B1 LiF, at p = 10 GPa; r²SCAN; V/N 7.1 Å^3/atom; vs measured: LiF (Fm-3m) at ambient pressure: volume 8.17 Å³/atom (diffraction)
tetragonal Ga₄Al₂P₃Sb₃ [P4̄m2], uniaxially strained by +1.2% along [110]; HSE06@PBE; theoretical smallest direct gap 0.827 eV
rhombohedral CdV₂GeO₆ [R3]; GGA-PBE; theoretical electronic band gap 0.00 eV
tetragonal Ti₄Cu₅Ni [P4/mmm]; LDA (remark: doubtful); electronic density of states near the Fermi level (within about 0.2 eV) 1.522 states/eV per atom; max. atomic spin moment ms 0.013 Bohr magnetons
tetragonal Mg₂SnZrS₂O₄ [I4/m]; MACE-MPA-0 (machine-learned potential); V/N 15.8 Å^3/atom
monoclinic Co₃Pd [C2/m], (001)-plane biaxial strain: +1.5%; GGA-PBEsol; net magnetization 1.36 Bohr magnetons per atom
orthorhombic TiNbSi₄ [Pmma], (001)-plane biaxial strain: -1.5%; GGA-PBEsol; electronic density of states near the Fermi level (within about 0.4 eV) 0.348 states/eV per atom; strain energy 8.046 meV atom⁻¹; half-trace of the in-plane stress tensor (compression negative) -6.101 GPa
trigonal ordered GaAs₀.₅Sb₀.₅ [P3m1]; r²SCAN; ρ 5.409 g/cm³; avg. NN distance rNN 2.513 Å; lattice parameter a 4.162 Å; cell length c 6.877 Å; mean distance between the gallium site and the 4 closest atoms 2.560 Å